Computed values

We ran GW (G0W0 from PBEsol) on β-HGaO2 (Pmn21, No. 31) ((001) in-plane biaxial strain of +2%) and found that its theoretical minimum vertical band gap is 5.053 eV. Measurements on HGaO2 (Pnma) find a band gap of 4.9 eV (nanostructure, UV-vis absorption).
When Ti4InAlO2 (P-6m2, No. 187) ((10-10) in-plane biaxial strain of -1.6%) is calculated with PBE, the mean atomic volume is 13.5 Å3/atom.
When carbon (C) (Fd-3m, No. 227) (at p = 2 GPa) is calculated with PBE, the mh* (harmonic average over directions) is 0.347 m_e. In the lab, C (diamond, Fd-3m) at ambient pressure shows a hole mass of 0.75 m_e (298 K).
We ran PET-OMat-S (machine-learned potential) on MnIr6Ni5 (P4/mmm, No. 123) and found that its mean atomic volume is 12.7 Å3/atom.
We ran PBE on AlP (P63mc) (on the lattice of AlAs) and found that its G_VRH is 42.76 GPa, its Young's modulus E in the Hill approximation is 98.55 GPa, its elastic stiffness coefficient c11 is 109.1 GPa, its elastic stiffness coefficient c12 is 21.25 GPa and its elastic stiffness coefficient c13 is 11.44 GPa.
When CrMoN2 (R-3m, No. 166) is calculated with SevenNet-0 (machine-learned potential) (remark: not the ground state), the lowest zone-center optical phonon frequency (negative if imaginary) is 99.03 cm-1.
When TiCo2Cu (P3m1, No. 156) is calculated with MACE-MPA-0 (machine-learned potential), the lowest zone-center optical phonon frequency (negative if imaginary) is 83.54 cm-1.
We ran PET-OMAD-S+D3(BJ) (machine-learned potential) on chalcopyrite CGSe (+0.5% [001] uniaxial strain) (remark: without LO-TO splitting) and found that its ω_max(Γ) is 253 cm-1. Measurements on unstrained CuGaSe2 (I-42d) find a highest zone-centre phonon of 257 cm⁻¹ (polarised infrared reflectivity).